[HSE03] WZ InP: calculated smallest direct gap = 1.094 eV; vs lab value: InP (P63mc): band gap 1.42 eV (nanostructure, 300 K, photoluminescence)
[LDA+U] rhombohedral Sr₃VMnO₈ [R3m, rhombohedral], (0001) biaxial strain, ε∥ = +3%, ε⊥ = 0: mean electron effective mass = 1.76 m_e
[DFT-PBE] InAsS₄, sheet, under an in-plane biaxial strain of +2% (remark: doubtful: the average over energy may be far from the value at the Fermi level itself, and can even change the other way): density of states within about 0.2 eV of the Fermi level = 0.394 states/eV per atom
[DFT-PBEsol] cubic Co₂ReGa [Fm3̄m, cubic]: formation energy = 0.1 eV/atom
[DFT-PBE] rhombohedral NaBiO₃ [R3̄, rhombohedral], lattice parameters set to NaNbO₃ values: mean electron effective mass = 0.37 m_e
[DFT-PBE] antiperovskite Ca₃NSb (remark: without LO-TO splitting): highest zone-center phonon frequency = 306 cm-1
[DFT-PBE] monoclinic Ge₂OF₅ [C2/m, monoclinic]: shear modulus (Hill average) = 29.71 GPa, Young's modulus (Hill average) = 77.31 GPa, Poisson's ratio (Hill average) = 0.301, longitudinal speed of sound in a polycrystal = 4.890 km/s, transverse speed of sound in a polycrystal = 2.608 km/s
[DFT-PBE] tetragonal LaTiGe [P4/nmm, tetragonal]: calculated band gap = 0.0 eV